With BEEF-vdW, we obtain for Ca substituting for V in Zn3V2O8 (Cmce) (1 in 4) (remark: doubtful: the run may have ended in a false, metastable or unconverged electronic or spin state) a calculated widest gap near the Fermi level of 1.879 eV and a calculated gap between filled and empty levels of 0.000 eV. In the lab, undoped Zn3V2O8 (Cmce) shows a band gap of 2.96 eV (powder, UV-vis absorption edge with integrating sphere).

Calculations on C40 CrSi2 (P6222) with vdW-DF-cx yield a calculated widest gap near the Fermi level of 0.357 eV and a calculated gap between filled and empty levels of 0.357 eV. As measured, it has a band gap of 0.35 eV (C40, single crystal).

Calculations on B incorporated on the Zn sublattice in wurtzite-derived zinc silicon nitride (1/8 substitution) with HSE06 hybrid DFT yield a calculated widest gap near the Fermi level of 3.460 eV, a calculated gap between filled and empty levels of 0.759 eV, a net spin moment of the cell of 1 μB and a largest spin moment on one atom of 0.084 μB.

With DFT (PBEsol), we obtain for the H(O) defect (5-fold site) in Sr3SiO5 (P4/ncc, tetragonal) (1 out of 20) (remark: doubtful: this method may have relaxed the cell to another structure than the given one) a calculated widest gap near the Fermi level of 3.987 eV and a calculated gap between filled and empty levels of 0.000 eV.

With r2SCAN+SOC, we obtain for Cu substituting for Li (site 2 of 2) in hexagonal LiO (P63/mmc) (25% Cu) a calculated widest gap near the Fermi level of 2.503 eV and a calculated gap between filled and empty levels of 0.000 eV. In experiments on undoped LiO (P63/mmc), the optical gap is 3.0 eV (powder, 295 K, UV/Vis diffuse reflectance).

With DFT (PBEsol), we obtain for ordered In0.5Ga0.5P0.5As0.5 (P2221, orthorhombic) a calculated widest gap near the Fermi level of 0.333 eV and a calculated gap between filled and empty levels of 0.333 eV.

With DFT (PBEsol), we obtain for the O(N) defect (site 4 of 6) in scandium indium aluminum nitride Sc2In3AlN6 (Pmm2, orthorhombic) (1 out of 12) a calculated widest gap near the Fermi level of 0.959 eV and a calculated gap between filled and empty levels of 0.000 eV.

Calculations on the neutral P(i) defect in Ga4Al4N7P (Cm, monoclinic) (32-atom host supercell) with HSE12 yield a calculated widest gap near the Fermi level of 0.507 eV and a calculated gap between filled and empty levels of 0.000 eV.

With HSE06 hybrid DFT, we obtain for Se substituting for P (site 2 of 3) in Ga4NP3 (R3m) (1 in 12) a calculated widest gap near the Fermi level of 0.231 eV and a calculated gap between filled and empty levels of 0.000 eV.

Calculations on Cd substituting for Ag in MgAg2SiSSe3 (Cm) (1 in 8) with HSE06 hybrid DFT yield a calculated widest gap near the Fermi level of 1.633 eV and a calculated gap between filled and empty levels of 0.000 eV.

With HSE06+D3(BJ), we obtain for the N(O) defect (2-fold site) in magnesium molybdenum oxide MgMoO4 (C2/c, monoclinic) (1 out of 24) (remark: doubtful) a calculated widest gap near the Fermi level of 1.918 eV. In the lab, undoped MgMoO4 (C2/m) shows a band gap of 4.97 eV (single crystal, optical absorption edge).

Calculations on RuPSe (P21/c) with DFT (PBEsol) yield a calculated widest gap near the Fermi level of 0.313 eV and a calculated gap between filled and empty levels of 0.313 eV.

With PBE0, we obtain for the C(N) defect (site 5 of 7) in Al5B2N7 (R3m, rhombohedral) (x_C = 3.57%) a calculated widest gap near the Fermi level of 2.449 eV, a calculated gap between filled and empty levels of 0.000 eV, a net spin moment of the cell of 1 μB and a largest spin moment on one atom of 0.316 μB.

Calculations on the Se(O) defect (next to 1 Te) in γ-TeO2 (1 out of 16) with HSE06 hybrid DFT yield a calculated widest gap near the Fermi level of 3.531 eV and a calculated gap between filled and empty levels of 3.531 eV. Measurements on undoped TeO2 (amorphous) find an optical gap of 3.37 eV.

Calculations on the Pd(Sn) defect in strontium tin oxide Sr2SnO4 (Cmce, orthorhombic) (1 out of 4) with HISS yield a calculated widest gap near the Fermi level of 4.588 eV and a calculated gap between filled and empty levels of 4.588 eV. In the lab, undoped Sr2SnO4 (Cmce) shows an optical gap of 4.6 eV (roughly, at an unstated temperature, by optical absorption).

Calculations on the Se(As) defect in K2SiAs2 (Ibam, orthorhombic) (1 out of 12) with evGW0@r2SCAN (remark: doubtful) yield a calculated widest gap near the Fermi level of 1.052 eV.

With HSE06 hybrid DFT, we obtain for pyrochlore Lu2Sn2O7 a calculated widest gap near the Fermi level of 4.379 eV and a calculated gap between filled and empty levels of 4.379 eV.

Calculations on the I(Te) defect (site 2 of 2) in Pb4SnSe2Te3 (C2/m, monoclinic) (1 out of 9) with r2SCAN meta-GGA yield a calculated widest gap near the Fermi level of 0.525 eV and a calculated gap between filled and empty levels of 0.000 eV.

With N12-SX, we obtain for the S(Cl) defect in Rb2TiCl4Br2 (I4/mmm, tetragonal) (1 out of 16) a calculated widest gap near the Fermi level of 2.016 eV, a calculated gap between filled and empty levels of 2.016 eV, a net spin moment of the cell of 1 μB and a largest spin moment on one atom of 0.498 μB.

Calculations on the S(O) defect (3-fold site) in NaLa2C3O9F (P-6m2, hexagonal) (1 out of 27) with MS1 yield a calculated widest gap near the Fermi level of 4.021 eV and a calculated gap between filled and empty levels of 4.021 eV.

With revM11, we obtain for the barium magnesium aluminum arsenide Ba2MgAl2As4 (C2/m, monoclinic) a calculated widest gap near the Fermi level of 5.231 eV and a calculated gap between filled and empty levels of 5.231 eV.

Calculations on Na substituting for Li in LiScIrSb (F-43m) (12.5% Na) with r2SCAN meta-GGA yield a calculated widest gap near the Fermi level of 0.992 eV and a calculated gap between filled and empty levels of 0.992 eV.

Calculations on Br substituting for S (next to 5 Ag) in Ba2LaAg5S6 (C2/m) (1 in 12) with HSE06 hybrid DFT yield a calculated widest gap near the Fermi level of 1.778 eV and a calculated gap between filled and empty levels of 0.000 eV.

Calculations on the H(O) defect in AgNCO (P21/m, monoclinic) (1 out of 8) with BEEF-vdW (remark: doubtful: it relaxed to a cell whose proportions differ from the given one's by over 8%) yield a calculated widest gap near the Fermi level of 1.983 eV and a calculated gap between filled and empty levels of 0.000 eV.